{"compound": "ordered GaSe0.5S0.5", "space_group": "P3m1, no. 156", "method": "r2SCAN+D3(BJ)", "calculated band gap [eV]": 1.74}
{"compound": "InBPSb", "space_group": "P2_1/m, no. 11", "method": "OFR2", "electronic density of states near the Fermi level (within about 0.2 eV) [states/eV per atom]": 0.362}
{"compound": "half-Heusler TaRuSb", "system": "uniaxial [001] strain of +3.6%", "method": "DFT-LDA", "cell volume per atom [Å³/atom]": 18.9}
{"compound": "LaRuSn", "space_group": "P4/nmm, no. 129", "method": "GGA-PBEsol", "ΔEf [eV atom⁻¹]": -0.53}
{"compound": "ordered AgIn0.5Ga0.5F3", "space_group": "C2/m, no. 12", "system": "cell parameters taken from Ag2AuGaF6", "method": "B1WC", "calculated band gap [eV]": 1.46}
{"compound": "scheelite-type SrMoO4", "space_group": "I4_1/a, no. 88", "method": "GGA-PBEsol", "κl,avg (300 K) [W m-1 K-1]": 3.099, "phonon thermal conductivity perpendicular to the c-axis at 300 K [W m-1 K-1]": 3.281, "c-axis lattice thermal conductivity at 300 K [W m-1 K-1]": 2.734, "mean phonon thermal conductivity κph at 300 K, excluding phonon-isotope scattering [W m-1 K-1]": 3.134, "expt.": "thermal conductivity = 0.041 W/(cm K) (scheelite, single crystal, along c), thermal conductivity = 4.2 W/(m K) (in the basal plane, 300 K)"}
{"compound": "La2Pd2PSbO2", "space_group": "P4mm, no. 99", "method": "r²SCAN", "calculated band gap [eV]": 0.00}
{"compound": "NbZr2", "space_group": "P6/mmm, no. 191", "method": "GGA-PBEsol", "lowest Γ-point phonon frequency excluding acoustic modes (imaginary reported as negative) [cm-1]": -32.78}
{"compound": "BaBiSe3", "space_group": "C2/m, no. 12", "method": "PET-OMat-S (machine-learned potential)", "G_VRH [GPa]": 10.02, "aggregate Young's modulus Y (VRH) [GPa]": 26.17, "Voigt-Reuss-Hill Poisson ratio ν_VRH": 0.305, "longitudinal sound velocity vl (polycrystalline) [km s⁻¹]": 2.578, "transverse wave speed cT in a polycrystalline solid [km s⁻¹]": 1.365, "Debye temperature ΘD from the average sound velocity [K]": 137.6}
{"compound": "Cd8S5Te3", "space_group": "P3m1", "method": "r²SCAN", "remark": "doubtful", "c-axis lattice thermal conductivity at 300 K [W m-1 K-1]": 2.072}
{"compound": "Sc2InAlN4", "space_group": "P2/m", "method": "r²SCAN", "calculated Eg^dir [eV]": 1.895}
{"compound": "VTeCl", "space_group": "C2/m, no. 12", "method": "HSE06+D3(BJ)", "ΔEf [eV atom⁻¹]": -0.84}